Computed values

We ran r2SCAN on AlHf3C (Pm-3m, #221) and found that its net magnetic moment μ is 0.00 μ_B/atom.
We ran HSE06 on Sc2Ca2O5 (Pnma, #62) and found that its cell volume per atom is 13.6 Å^3/atom.
When Pt4Tm (Imma, #74) is calculated with r2SCAN, the ρ_calc is 18.85 g/cm3, the E_compound − E_competing phases is 33 meV per atom and the density of states at the Fermi energy is 0.63 per eV per atom.
We ran the study of adsorption in HSE06 (starting from r2SCAN's structures) on NbTaC2(001) (P4/nmm, #129) and found that its hydrogen adsorption energy calculated with the HSE06 hybrid functional is 0.14 eV.
We ran r2SCAN+rVV10 on Nb3Se8Br4 (P2/m, #10) and found that its E_f is -0.79 eV/atom.
When Ca2MgWO6 (P21/c) is calculated with HSE06, the cell volume per atom is 11.6 Å^3/atom. In experiments on it, the volume is 11.60 Å³/atom (293 K, diffraction).
When HgSe (Pm-3n) is calculated with r2SCAN+rVV10, the E_f is -0.10 eV/atom. Experiment gives HgSe (sphalerite, F-43m) a formation enthalpy of -58.6 kJ/mol, or -0.304 eV/atom.
We ran r2SCAN+rVV10 on MnBiSbS4(023) (Cmc21, #36) (remark: may be polar) and found that its surface energy σ is 0.49 J m-2.
When Al2GaIr4CsGe (P4/nmm, #129) is calculated with r2SCAN+rVV10, the ρ_calc is 11.35 g/cm3, the E_compound − E_competing phases is 21 meV per atom, the crystal binding energy relative to isolated atoms is 5.72 eV/atom and the density of states at the Fermi energy is 0.26 per eV per atom.
When Ga3Ni4Y2(150) (Cmce, #64) (without spin polarization) is calculated with r2SCAN, the surface energy σ is 1.49 J m-2.
We ran r2SCAN+U on CuV2O6 (copper(II) metavanadate) (C2/c, #15) and found that its E_f is -1.94 eV/atom.
We ran r2SCAN on Al4Co5Fe(105) (P4/mmm, #123) and found that its work function is 4.79 eV.
When IrNiSb3 (Pnma, #62) is calculated with PBEsol, the E_f is -0.14 eV/atom.
When Hf5Sc3N8 (R-3m, #166) is calculated with r2SCAN, the cell volume per atom is 11.5 Å^3/atom.
When CdPtTi6 (Pm-3, #200) is calculated with r2SCAN, the cell volume per atom is 16.7 Å^3/atom.
We ran r2SCAN on B2 BePd (Pm-3m, #221) and found that its E_f is -0.58 eV/atom.
When KBa8Cu8P8 (R3m) is calculated with r2SCAN+rVV10, the E_f is -0.83 eV/atom.
We ran r2SCAN+rVV10 on LiGaO2 (lithium gallium oxide) (P-3m1, #164) and found that its cell volume per atom is 10.0 Å^3/atom. When LiGaO2 (Pna21) is measured, the volume is 10.75 Å³/atom (diffraction).
When Sn4Cu5Ni2Sb4(0001) (P-3m1, #164) (slab: large) is calculated with r2SCAN, the energy of sulfur adsorption with the regularized-restored SCAN (r²SCAN) functional is 0.00 eV.
When CuAsTe (Pbcn) is calculated with r2SCAN, the net magnetic moment μ is 0.00 μ_B/atom.
We ran r2SCAN on Nb2W3Ir (P4/mmm) and found that its cell volume per atom is 16.3 Å^3/atom.
When the (31-2) surface of Yb4ZrN4 (C2/m) is calculated with r2SCAN, the work function is 2.61 eV.
We ran r2SCAN+U on TiNi2Si2O8 (P21, #4) and found that its site magnetic moment (max.) is 1.71 μB, its saturation magnetisation μ_0M_s is 0.00 T and its energy of the lowest non-ferromagnetic order relative to the ferromagnetic state is -3 meV per magnetic atom.
When ZnCd7Se8S8 (R3, #146) is calculated with r2SCAN, the net magnetic moment μ is 0.00 μ_B/atom.
We ran r2SCAN on Ni2Co3La (P6/mmm, #191) and found that its ρ_calc is 8.38 g/cm3, its E_compound − E_competing phases is 101 meV per atom, its crystal binding energy relative to isolated atoms is 4.61 eV/atom and its density of states at the Fermi energy is 0.90 per eV per atom.
We ran HSE06 on Zn4PSeSCl (I-4) and found that its calculated direct band gap is 2.67 eV and its ρ_calc is 4.14 g/cm3.
When Ta7Yb2C8 (P-3m1, #164) is calculated with r2SCAN, the cell volume per atom is 12.5 Å^3/atom.
When ZnCdCa3As2Se2 (R3m, #160) is calculated with DD-RSH-CAM with spin-orbit coupling, the calculated bandgap is 1.79 eV.
When Hg16Ag8GdB7Se32 (P-4, #81) is calculated with r2SCAN+rVV10, the ρ_calc is 7.28 g/cm3, the E_compound − E_competing phases is 74 meV per atom and the crystal binding energy relative to isolated atoms is 2.91 eV/atom.
We ran r2SCAN+rVV10 on HfTe5 (Cmcm) and found that its bulk modulus K is 25 GPa.
When La12OCl34 (P-1, #2) is calculated with HSE06, the calculated bandgap is 5.77 eV.
We ran r2SCAN on Nb4Ta2CuBa4RbO20 (Pm, #6) and found that its cell volume per atom is 15.4 Å^3/atom.